DFT results

Calculations on Pt3Co (space group No. 166) with DFT-r2SCAN yield a net magnetic moment μ of 0.77 μB/atom. Measurements on Co0.25Pt0.75 (Pm-3m) find a saturation moment per atom of 0.61 μB.